Calculated properties

Pb3CdTe4 (Imma) (-1.6% biaxial strain in the (100) plane) was studied in DFT-r2SCAN, where its volume equals 32.4 Å³ per atom.
Within PET-OMat-S (machine-learned potential), Cd$_{2}$Zn$_{2}$S$_{3}$Se (No. 156) (+1.2% uniaxial strain parallel to [1$\bar{1}$00]) is found to have a volume of 24.1 Å³ per atom.
Within MACE-MPA-0+D3(BJ) (machine-learned potential), TiSiO4 (Cmmm) is found to have a volume of 9.1 Å³ per atom.
TaNbAsP (No. 44) (-1.5% equibiaxial strain in (010)) was studied in DFT-PBEsol, where its volume equals 16.1 Å³ per atom.
Within MACE-MPA-0 (machine-learned potential), Ag$_{2}$CuSn (No. 156) is found to have a volume of 18.9 Å³ per atom.
Experiment gives HfGeO4 (I41/a) a volume of 10.34 Å³/atom (diffraction). HfGeO$_{4}$ (No. 166) was studied in DFT-PBEsol, where its volume equals 9.9 Å³ per atom.
Within DFT-PBE, Ga3PAs2 (I-4m2) is found to have a volume of 22.7 Å³ per atom.
Within DFT-PBE, ZrNbO$_{2}$ (No. 174) is found to have a volume of 12.4 Å³ per atom.